Calculated properties

Sn₃ZnO₄ in Pmm2 by MACE-MPA-0+D3(BJ) (machine-learned potential) (remark: without LO-TO splitting) => highest zone-center phonon frequency 529 cm-1
alpha-CuInSe₂(110) surface, 8.3 Å thick film by HSE06 => ionization energy 5.71 eV; vs experimental value: CuInSe2 (I-42d): ionisation energy = 5.65 eV (single crystal, (011) face, photoelectron spectroscopy)
Mg4TeSe3 in P-43m by PBE => mean electronic relative permittivity 4.910, long-wavelength refractive index (mean over directions) 2.216, birefringence (extraordinary less ordinary index) 0.000
PdSeS in P2₁/c, neutral selenium vacancy, supercell size: 24 atoms, reference: pure elements by optB88-vdW => formation energy 1.42 eV
GaAlN2 in P3m1, Pb substituting for Ga, 1 in 9 by mBJ => net spin moment of the cell 1 μB, largest spin moment on one atom 0.231 μB
TaNBr in P3m1 by PBE+D3(BJ) => density 8.879 g/cm³, mean distance to the nearest neighbour 2.271 Å, lattice constant a 3.252 Å, lattice constant c 22.45 Å, mean distance from Ta to its 3 nearest neighbours 2.203 Å
w-BN in P6₃mc by PBE => calculated band gap 5.23 eV; vs experimental value: BN (hexagonal, P63/mmc): band gap = 6.0 eV (direct)
GaB₅P₃As₃ in P3m1, zinc incorporated on the boron sublattice (site 3 of 5), 1 out of 15 by r2SCAN => lattice constant a 3.387 Å, lattice constant c 17.24 Å, mean distance from the doped site to its 4 nearest neighbours 2.263 Å, change in volume per atom 2.745 %